{"compound": "BFN", "space_group": "P4/mmm", "system": "biaxially strained by +1.6% in the (110) plane", "method": "hybrid DFT (HSE06)", "largest atomic spin magnetic moment [Bohr magnetons]": 4.233}
{"compound": "GdYPt₂Bi₂", "space_group": "R3m", "method": "LAK", "largest atomic spin magnetic moment [Bohr magnetons]": 6.777}
{"compound": "LaCoSi2O7", "space_group": "Cmme", "method": "PBE+U", "largest atomic spin magnetic moment [Bohr magnetons]": 1.990}
{"compound": "Mn₂Ge₂Se₂TeS", "space_group": "Pm", "method": "rVV10", "remark": "not the ground state", "largest atomic spin magnetic moment [Bohr magnetons]": 4.301}
{"compound": "LiFePO4", "space_group": "Fdd2", "method": "PBE0", "largest atomic spin magnetic moment [Bohr magnetons]": 3.694, "experiment": "LiFePO4 (olivine, Pnma): ordered moment = 3.93 μB (single crystal, for Fe, 10 K, single-crystal neutron diffraction)"}
{"compound": "Fe₂Rh₂Hg₅", "space_group": "Fmmm", "method": "DFT (PBE)", "largest atomic spin magnetic moment [Bohr magnetons]": 2.880}
{"compound": "potassium chromite", "space_group": "C2/m", "system": "under biaxial strain of +2% in the (100) plane, other dimensions fixed", "method": "DFT (PBEsol)", "largest atomic spin magnetic moment [Bohr magnetons]": 2.618, "total energy per atom referenced to zero strain [meV/atom]": 7.936, "mean in-plane stress σ∥ (positive = tensile) [GPa]": 5.543}
{"compound": "NaLiTiCoO₄", "space_group": "Cm", "system": "+1.5% [001]/[010] shear strain", "method": "PW91", "largest atomic spin magnetic moment [Bohr magnetons]": 2.519}
{"compound": "RbHg₃CoF₉", "space_group": "P6̄c2", "method": "DFT (r2SCAN)", "largest atomic spin magnetic moment [Bohr magnetons]": 2.850}
{"compound": "SrCrGa₃", "space_group": "P2₁/m", "method": "DFT (PBE)", "largest atomic spin magnetic moment [Bohr magnetons]": 3.380}
{"compound": "Cs2K2Mn3O6", "space_group": "C2/m", "method": "PBE+U", "largest atomic spin magnetic moment [Bohr magnetons]": 3.710}
{"compound": "NaCrO2", "space_group": "C2/m", "system": "+3.38% shear strain between [010] and [001]", "method": "DFT (PBE)", "largest atomic spin magnetic moment [Bohr magnetons]": 2.733, "total energy per atom referenced to zero strain [meV/atom]": 2.090, "shearing stress [GPa]": 1.896}
{"compound": "Na₂CuGe₂O₆", "space_group": "P2₁/c", "method": "DFT (PBEsol)", "largest atomic spin magnetic moment [Bohr magnetons]": 0.584}
{"compound": "Na₅CoSO₂", "space_group": "P4/mmm", "method": "PBE0", "largest atomic spin magnetic moment [Bohr magnetons]": 1.942}
{"compound": "corundum-type vanadium trioxide", "space_group": "R3̄c", "system": "under uniaxial strain of -1.5% in the [0001] direction", "method": "DFT (PBE)", "largest atomic spin magnetic moment [Bohr magnetons]": 1.060, "total energy per atom referenced to zero strain [meV/atom]": 1.817, "stress along the uniaxial loading direction (positive for tension) [GPa]": -3.688, "experiment": "unstrained V2O3 (R-3c): ordered moment = 1.2 μB (for V)"}
{"compound": "Ir₂CoAl₃", "space_group": "C2/m", "system": "+2.4% strain along [010], no Poisson relaxation", "method": "DFT (PBEsol)", "largest atomic spin magnetic moment [Bohr magnetons]": 0.170, "total energy per atom referenced to zero strain [meV/atom]": 8.372, "stress along the uniaxial loading direction (positive for tension) [GPa]": 8.566}